Calculated properties

We ran DFT-HSE06 on wurtz-stannite Cu2CdSiSe4 and found that its calculated min. direct gap is 1.58 eV and its bandgap calculated with spin–orbit coupling (SOC) is 1.53 eV.
We ran RPA on RPBE's orbitals, for r2SCAN's lowest face on NbWB2 (Amm2) and found that its RPA surface energy is 3.11 J m-2.
Experiment gives Ba3Dy4O9 (R3) a volume of 17.13 Å³/atom (diffraction). We ran DFT-r2SCAN on Ba3Dy4O9 (R32) and found that its cell volume per atom is 17.0 Å³ per atom.
When K6Na3AlSb4 (P6_3/mmc) is calculated with r2SCAN+rVV10, the total magnetic moment per atom is 0.00 Bohr magnetons per atom.
When P4S5 (P2_1) (start: r²SCAN) is calculated with GW (G0W0 from r2SCAN), the calculated band gap is 3.78 eV.
We ran r2SCAN+U on Ruddlesden-Popper Sr3Fe2O6 and found that its density ρ is 5.14 g/cm³ and its formation energy with respect to competing phases is -19 meV/atom.
We ran optB86b-vdW on Bi3InS6 (R3m) and found that its cell volume per atom is 25.1 Å³ per atom.
When La3PtSn3 (C2/m) is calculated with DFT-r2SCAN, the density ρ is 7.96 g/cm³, the formation energy with respect to competing phases is 19 meV/atom, the energy of cohesion is 4.90 eV/atom and the density of states at the Fermi level is 0.52 per eV per atom.
We ran r2SCAN+rVV10 on TaSe3 (P2_1/m) and found that its density ρ is 7.94 g/cm³, its formation energy with respect to competing phases is -52 meV/atom, its energy of cohesion is 4.87 eV/atom and its density of states at the Fermi level is 0.15 per eV per atom.
When the (001) surface of LaTaON2 (Fmmm) is calculated with DFT-r2SCAN, the surface energy is 1.53 J m-2.
We ran DFT-r2SCAN on the (30-2) surface of Rb2Sb4S7 (P21/c) and found that its surface energy is 0.17 J m-2.
When FeV2O6 (C2/c) is calculated with r2SCAN+U, the density ρ is 3.43 g/cm³ and the formation energy with respect to competing phases is 15 meV/atom.
We ran DFT-PBEsol on YScO2 (R-3m) and found that its γ (most stable face and termination) is 0.87 J m-2 and its electron work function for the energetically most favorable surface orientation and termination is 2.51 eV.
We ran DFT-r2SCAN on La3GaO6 (Cmc21) and found that its formation energy from the elements is -3.35 eV/atom.
When BiIrS (P213) is measured, the density is 12.41 g/cm³ (pyrite type, 298 K, ordered, X-ray density). We ran DFT-HSE06 on BiIrS (P213) and found that its calculated min. direct gap is 1.80 eV, its bandgap calculated with spin–orbit coupling (SOC) is 1.27 eV, its density ρ is 12.39 g/cm³ and its formation energy with respect to competing phases is -27 meV/atom.
Experimentally, BaAl2O(BO3)2 (R32) has an optical gap of 6.19 eV. We ran DFT-HSE06 on BaAl2O(BO3)2 (R32) and found that its calculated min. direct gap is 6.43 eV.